| crystal | space group | system | method | remark | result | observed |
|---|---|---|---|---|---|---|
| Bi₂Sc₆SbTe₃ | C2/m | (001) plane strained biaxially by -4.5%, remaining dimensions unchanged | DFT-r2SCAN | - | average nearest-neighbor distance 2.849 Å; min. Bi–1NN distance 2.883 Å; maximum distance from Bi to its first-shell neighbors 2.884 Å | - |
| ordered Mg₀.₂₅Cd₀.₅Hg₀.₂₅Te | P3m1 | ordered, space group P3m1, 30% unlike pairs | DFT-HSE06 | - | energy difference ΔE with respect to the P3m1 arrangement having 20% dissimilar-atom pairs -0.484 meV/atom | - |
| montroydite (HgO) | Pnma | -2.4% uniaxial strain along [010], other dimensions held | r²SCAN+D3(BJ) | - | average nearest-neighbor distance 2.061 Å; min. O–1NN distance 2.061 Å; maximum distance from O to its first-shell neighbors 2.069 Å | - |
| FeTaScGe₂ | C2/m | - | GAM | - | volume per atom 15.5 Å³/atom | - |
| Al₁₀Ga₂AsP₇Sb₄ | Cm | - | SevenNet-0 (machine-learned potential) | - | volume per atom 23.8 Å³/atom | - |
| CrMgRbCl₆ | P312 | at the lattice parameters of RbMgCrBr₆ | DFT-HSE06 | - | net magnetization 0.33 μB/atom | - |
| C₂H₆Hg₂O₆S₂ | C2/c | at p = 1.5 GPa | r²SCAN+D3(BJ) | - | lowest optical phonon frequency at Γ (imaginary shown as negative) 29.95 1/cm | - |
| BaTiPb2O6 | F-43m | - | MS2 | - | theoretical smallest direct gap 2.140 eV | - |
| Hf3ZrSe7Te | P3m1 | - | DFT (LDA) | doubtful: it includes the strain energy of another functional's geometry | enthalpy of formation -1.26 eV atom⁻¹ | - |
| Al₃Cu₂CoTaScLi | Pm | - | DFT-r2SCAN | - | enthalpy of formation -0.22 eV atom⁻¹ | - |
| AlInS₃ | P6₃/mmc | - | DFT-PBEsol | doubtful | ⟨ε_∞⟩ 7.651; directionally averaged long-wavelength refractive index 2.766 | - |
| Al₄Cr | I4/m | - | DFT-r2SCAN | doubtful: it relaxed to a cell whose proportions differ from the given one's by over 8% | volume per atom 14.9 Å³/atom | - |
| CrCoPt6 | P4mm | +2% biaxial strain in the (001) plane, other dimensions held | DFT-r2SCAN | - | average nearest-neighbor distance 2.765 Å; min. Cr–1NN distance 2.784 Å; maximum distance from Cr to its first-shell neighbors 2.803 Å | - |
| CuFe₂Ba₃O₈ | Pmmm | - | r²SCAN-L | - | net magnetization 0.55 μB/atom | - |
| Pd₃MoTe₂Se₆ | P1 | - | PET-OMAD-S (machine-learned potential) | - | volume per atom 20.7 Å³/atom | - |
| Hf4Ni4BiSb3 | Fmm2 | - | r²SCAN+D3(BJ) | - | lattice parameter along the a axis 6.303 Å; b lattice parameter 8.095 Å; unit-cell edge length c 19.53 Å; mass density 10.15 g/cm³; average nearest-neighbor distance 2.564 Å | - |
| MoMnBa₂O₆ | P4/mmm | - | r²SCAN+rVV10 | - | DOS within ~0.2 eV of E_F 0.221 states/eV per atom; largest local magnetic moment (spin contribution) 3.655 μ_B | MoMnBa2O6 (Fm-3m): ordered moment 3.87 μB (for Mn, in a non-collinear model, at 1.5 K, by neutron diffraction, on a powder) |
| C₄H₄O₂ | P2₁ | - | DD-RSH-CAM | - | theoretical bandgap 7.52 eV | - |
| Ni5S | C2/m | - | DFT-PBEsol | - | mean first-shell distance at the Ni site 2.520 Å | - |
| In₂V₃HfC₂ | P3m1 | - | optB86b-vdW | - | DOS within ~0.2 eV of E_F 0.699 states/eV per atom | - |
| Al₇Ni | I4/mmm | - | DFT-HSE06 | - | volume per atom 15.1 Å³/atom | - |
| SnAgAu₂ | P4/mmm | - | DFT-PBEsol | - | lattice parameter along the a axis 3.595 Å; unit-cell edge length c 5.789 Å; mass density 13.78 g/cm³; average nearest-neighbor distance 2.846 Å | - |
| Zn2Sb2O7 | C2/m | +1.2% uniaxial strain along [001] | GW (G₀W₀@HSE06) | - | theoretical smallest direct gap 4.537 eV | - |
| Pb2Hg2SSe3 | R3m | - | DFT-HSE06 | - | lattice parameter along the a axis 4.314 Å; unit-cell edge length c 49.23 Å; mass density 6.809 g/cm³; average nearest-neighbor distance 2.728 Å | - |